First-principles data

half-Heusler HfPdSn was studied in BEEF-vdW, where its volume equals 21.7 Å³/atom. Experiment gives it a volume of 20.83 Å³/atom (diffraction).